Crystal	Symmetry	System	observed	Functional	Remark	Result
NiMgKF6	P42/mmc, tetragonal	-	-	r2SCAN+U	-	maximum on-site magnetic moment 2.22 μ_B; volume magnetization μ0M 0.00 T; energy by which FM order is favored over the best competing order -74 meV per magnetic atom
cubic Rb2Te	-	-	-	HSE06, on r2SCAN+rVV10's cells	-	pressure coefficient dE_g/dp of the HSE06 bandgap 145 meV per GPa; derivative of the HSE06 energy gap with respect to ln V -1.95 eV
InBi3Se6	P21/m, monoclinic	-	-	r2SCAN+rVV10	-	ΔHf -0.46 eV atom⁻¹
SrN6	C2/c, monoclinic	-	-	r2SCAN meta-GGA	-	average volume per atom 14.7 A^3/atom
TaCs3Te4	I-43m, cubic	-	-	DFT (PBE)	-	crystallographic density Dx 4.46 g/cm3; energy relative to competing phases -54 meV atom⁻¹; cohesive energy 3.32 eV atom⁻¹
MoRbO2	R-3m, rhombohedral	-	-	r2SCAN+U	-	maximum on-site magnetic moment 1.80 μ_B; volume magnetization μ0M 0.00 T; energy by which FM order is favored over the best competing order -39 meV per magnetic atom
V4CrO6	P1, triclinic	-	-	r2SCAN+U	-	crystallographic density Dx 5.23 g/cm3
Ba2CuO3	Immm	-	-	r2SCAN meta-GGA	-	calculated smallest valence-to-conduction band separation at the same k-point 1.03 eV
SnGaEu	P63/mmc, hexagonal	-	-	r2SCAN meta-GGA	-	G-modulus 33 GPa; Young's modulus E 80 GPa
hexagonal CsNiF3	P63/mmc	-	-	DFT (PBE)	-	calculated band-gap energy 1.58 eV
CuHf4Si4	C2/m, monoclinic	-	volume 16.43 Å³/atom (296 K, diffraction)	DFT (PBE)	-	average volume per atom 16.6 A^3/atom
TaTl3S4	I-43m, cubic	-	-	r2SCAN meta-GGA	-	crystallographic density Dx 6.59 g/cm3; energy relative to competing phases -54 meV atom⁻¹; cohesive energy 4.07 eV atom⁻¹
BeTlF3	P-62m, hexagonal	-	-	r2SCAN+rVV10	-	crystallographic density Dx 5.53 g/cm3; energy relative to competing phases 41 meV atom⁻¹; cohesive energy 4.66 eV atom⁻¹
Ba2CaWO6	I4/m	-	-	r2SCANh	-	magnetization M 0.00 μB per atom
LiPrSn	P63mc	-	-	r2SCAN meta-GGA	-	ΔHf -0.77 eV atom⁻¹
HgPtC2N2	Immm, orthorhombic	-	-	r2SCAN+D4	-	crystallographic density Dx 8.11 g/cm3; density of states at the Fermi energy 0.16 per eV per atom
ScRhBi	F-43m	-	-	r2SCAN meta-GGA	-	ΔHf -0.79 eV atom⁻¹
CrNa3Cl6	P-31c, trigonal	-	-	r2SCAN meta-GGA	-	crystallographic density Dx 2.30 g/cm3; energy relative to competing phases 2 meV atom⁻¹; cohesive energy 3.32 eV atom⁻¹
AlSrSbTe4	P21/m, monoclinic	-	-	r2SCAN meta-GGA	-	average volume per atom 36.8 A^3/atom
TlS	P-62m	-	TlS (I4/mcm): volume 25.76 Å³/atom (diffraction)	r2SCAN+rVV10	-	average volume per atom 28.8 A^3/atom
Ba2ZnF6	I4/mmm	-	-	HSE06 hybrid DFT	-	calculated band-gap energy 7.34 eV
VThO4	I41/amd, tetragonal	-	-	r2SCAN meta-GGA	-	ΔHf -3.38 eV atom⁻¹
RbCr2SbO6	Cmcm	-	-	r2SCAN+U	-	ΔHf -2.11 eV atom⁻¹
La2TeI2	R-3m	-	-	vdW-DF3-opt2	-	crystallographic density Dx 5.79 g/cm3; energy relative to competing phases 3 meV atom⁻¹; density of states at the Fermi energy 0.55 per eV per atom
CaBi3O4Te2	C2	no spin	-	r2SCAN meta-GGA	-	ΔHf -1.36 eV atom⁻¹
Fe2Ni2Sr5O11	I4/mmm, tetragonal	-	-	r2SCAN+U	-	magnetization M 0.00 μB per atom
Co3Te2Se2	C2/m	-	-	r2SCAN+rVV10	-	average volume per atom 18.1 A^3/atom
NaNiAsO4	R-3	-	-	r2SCAN+U	-	crystallographic density Dx 3.91 g/cm3; energy relative to competing phases -9 meV atom⁻¹
Bi3TlNi	P63/mmc, hexagonal	-	-	r2SCAN meta-GGA	-	calculated band-gap energy 0.00 eV
Co2Y2I	P63/mmc, hexagonal	-	-	r2SCAN meta-GGA	the magnetic order is undecided	maximum on-site magnetic moment 1.68 μ_B; volume magnetization μ0M 0.28 T; unsigned degree of spin polarisation at EF 17 %; energy by which FM order is favored over the best competing order 3 meV per magnetic atom
PdNa2O2	Immm, orthorhombic	-	PdNa2O2 (orthorhombic): density 4.6 g/cm³ (X-ray density, X-ray diffraction)	r2SCAN meta-GGA	-	crystallographic density Dx 4.55 g/cm3; energy relative to competing phases -78 meV atom⁻¹; cohesive energy 3.62 eV atom⁻¹
Sc2Cm4O9	C2/m, monoclinic	-	-	HSE06 hybrid DFT	-	calculated smallest valence-to-conduction band separation at the same k-point 4.47 eV